We ran DFT (PBE) on SnWO5 (space group I4mm) and found that its calculated band gap is 1.99 eV. We ran DFT (PBEsol) on C1 Mo2 N1 Ti2 (space group I-4m2) (P = 12 GPa) and found that its calculated band gap is 0.00 eV. We ran WC on L11 PtCu (space group R-3m) and found that its calculated band gap is 0.00 eV. We ran DFT (PBE) on LiNd2AgSb4 (space group P-4m2) and found that its calculated band gap is 0.00 eV. When Ga1 In2 Se3 (space group C2/m) ((001) biaxial strain, ε∥ = -4.5%, ε⊥ = 0) is calculated with PBE+D3(BJ), the calculated band gap is 0.92 eV. When Al2 B1 In1 P4 (space group Pm) is calculated with PBE0, the calculated band gap is 2.13 eV. When Ge1 Mg1 N2 (space group P3m1) (biaxially strained by -2% in the (0001) plane) is calculated with DFT (PBE), the calculated band gap is 0.46 eV. When Ge1 Mg1 N2 (Pna21) is measured, the band gap is 4.28 eV (film, optical transmittance). When ordered GaTa₀.₅Nb₀.₅O₄ (space group I-4m2) is calculated with DFT (PBE), the calculated band gap is 3.30 eV.